Simulation summary

1. CuInW₂O₈ (C2/c): DFT-PBEsol lattice parameter along the a axis 9.534 Å, lattice constant b 11.62 Å, unit cell dimension c 4.970 Å, crystallographic density D_x 8.136 g cm⁻³, mean nearest-neighbour (NN) spacing 1.897 Å, β angle of the conventional unit cell 91.60 degrees [experimental value: a = 9.658, b = 11.65, c = 4.986 Å (X-ray diffraction, on the paper's own axes)]
2. PdCoO₂ delafossite: DFT-PBEsol lattice parameter along the a axis 2.813 Å, unit cell dimension c 17.63 Å, crystallographic density D_x 8.134 g cm⁻³, mean nearest-neighbour (NN) spacing 1.909 Å, minimum first-shell distance around O 1.885 Å, longest O bond length in the first coordination shell 1.983 Å [experimental value: a = 2.83, c = 17.743 Å (delafossite)]
3. MgZn₃S₂Se₂ (Pm): DFT-PBE lattice parameter along the a axis 6.929 Å, lattice constant b 3.989 Å, unit cell dimension c 13.06 Å, crystallographic density D_x 4.070 g cm⁻³, mean nearest-neighbour (NN) spacing 2.412 Å, β angle of the conventional unit cell 90.03 degrees
4. InCrBr₃ (P2₁/c), (001) plane strained biaxially by -1.5%: rev-vdW-DF2 lattice parameter along the a axis 4.062 Å, lattice constant b 14.57 Å, unit cell dimension c 9.454 Å, crystallographic density D_x 4.838 g cm⁻³, mean nearest-neighbour (NN) spacing 2.663 Å, minimum first-shell distance around Cr 2.502 Å
5. Cd₃Fe₂As₃P₇ (R3m): DFT-PBE lattice parameter along the a axis 7.652 Å, unit cell dimension c 18.70 Å
6. Pb₃Sn₃STe₅ (Pmmm), -0.75% strain applied along the [001] axis: DFT-r2SCAN lattice parameter along the a axis 4.517 Å, lattice constant b 6.399 Å, unit cell dimension c 13.40 Å, crystallographic density D_x 7.064 g cm⁻³, mean nearest-neighbour (NN) spacing 3.141 Å, minimum first-shell distance around Te 3.165 Å
7. BiSbS3, sheet: DFT-PBE lattice parameter along the a axis 3.881 Å, lattice constant b 14.69 Å, mean nearest-neighbour (NN) spacing 2.549 Å, vertical height h between the lowest and highest atoms 6.598 Å
8. MoSeTe (P3m1): PBE+D3(BJ) lattice parameter along the a axis 3.386 Å, unit cell dimension c 26.44 Å, crystallographic density D_x 7.656 g cm⁻³, mean nearest-neighbour (NN) spacing 2.611 Å
9. Rb₃TiF₇ (P4/mbm), (001) plane strained biaxially by +0.5%: DFT-PBE lattice parameter along the a axis 8.339 Å, unit cell dimension c 6.019 Å, crystallographic density D_x 3.470 g cm⁻³, mean nearest-neighbour (NN) spacing 2.265 Å, minimum first-shell distance around Rb 2.830 Å, longest Rb bond length in the first coordination shell 3.132 Å [experimental value: unstrained Rb3TiF7 (P4/mbm): a = 8.202, c = 5.979 Å (diffraction); unstrained Rb3TiF7 (phase not stated): density 3.63 g/cm³]
10. HfNbP₂ (P-6m2): DFT-PBEsol lattice parameter along the a axis 3.579 Å, unit cell dimension c 12.01 Å, crystallographic density D_x 8.307 g cm⁻³, mean nearest-neighbour (NN) spacing 2.516 Å
11. carbon (C) (Fd-3m): rev-vdW-DF2 lattice parameter along the a axis 3.569 Å, crystallographic density D_x 3.510 g cm⁻³, mean nearest-neighbour (NN) spacing 1.545 Å, minimum pair distance r_min around C sites 1.545 Å [experimental value: a = 3.567 Å (diamond, 298 K, natural specimen, X-ray diffraction), density 3.51 g/cm³ (diamond, 298 K, type I)]
12. Y₃Co₆NiC₂ (P6₃/mmc): DFT-PBE lattice parameter along the a axis 5.069 Å, unit cell dimension c 13.83 Å